Q: What does vdW-DF2 give for ordered Rb0.5K0.5CaF3 (space group Fm-3m)?
A: The calculated band-gap energy is 6.0 eV.

Task: estimate the PBE result for PbSn2SeTe2 (space group P21/m).
Answer: ΔEf -0.4 eV/atom

Q: What does PET-OMAD-S (machine-learned potential) give for Sn2LiSbBr8 (space group P4mm) (remark: doubtful: it includes the strain energy of another functional's geometry)?
A: The ΔEf is -0.8 eV/atom.

Q: What does rVV10 give for Ga2NP (space group P-3m1)?
A: The density of states within about 0.2 eV of the Fermi energy is 0.366 states/eV per atom and the average Fermi velocity is 8.219 10⁵ m/s.

Task: estimate the PET-OMat-S (machine-learned potential) result for NiPdGeSi (space group Pm).
Answer: atomic volume 14 A^3/atom

Q: What does MS2 give for Ir2RhMo (space group P3m1) (remark: doubtful: it includes the strain energy of another functional's geometry)?
A: The ΔEf is -0.1 eV/atom.

Experimentally, Pt (Fm-3m) has a shear modulus of 61.2 GPa (fcc), a Young's modulus of 168 GPa (293 K), a C11 of 347 GPa (cubic, single crystal, 298 K) and a C12 of 250.7 GPa (single crystal, 300 K).
Task: estimate the MS2 result for Pt (space group Fm-3m).
Answer: density of states within about 0.2 eV of the Fermi energy 1.700 states/eV per atom, average Fermi velocity 4.485 10⁵ m/s, Voigt–Reuss–Hill shear modulus 60.34 GPa, Young's modulus (Voigt–Reuss–Hill average) 169.6 GPa, second-order elastic constant C11 364.9 GPa and second-order elastic constant C12 266.0 GPa

Experimentally, BaTiS3 (P63/mmc) has a volume of 22.92 Å³/atom (diffraction).
Task: estimate the PBE result for BaNiO3-type barium titanium sulfide.
Answer: atomic volume 23 A^3/atom

Task: estimate the r2SCAN result for stannite-type ZnAg2GeS4.
Answer: harmonic mean of the directional hole effective masses 0.399 m₀

Task: estimate the PBE result for a two-dimensional (2D) nanosheet of Bi2Te2Se (+3% equibiaxial in-plane strain).
Answer: harmonic mean of the directional hole effective masses 0.614 m₀, strain-induced change in total energy 12.10 meV per atom and avg. in-plane σ2D (tension > 0) 1.884 N/m

Task: estimate the PBE result for Co3NiPt4 (space group Im-3m) (on the lattice of Co3NiFe4).
Answer: net magnetization 0.7 μB per atom

In experiments on BP (F-43m), the shear modulus is 136 GPa and the Young's modulus is 362 GPa (polycrystal, nanoindentation).
Q: What does GFN1-xTB (tight binding) give for wurtzite boron phosphide?
A: The Voigt–Reuss–Hill shear modulus is 137.0 GPa, the Young's modulus (Voigt–Reuss–Hill average) is 321.0 GPa, the second-order elastic constant C11 is 360.9 GPa, the second-order elastic constant C12 is 76.61 GPa, the second-order elastic constant C13 is 43.23 GPa and the second-order elastic constant C33 is 417.7 GPa.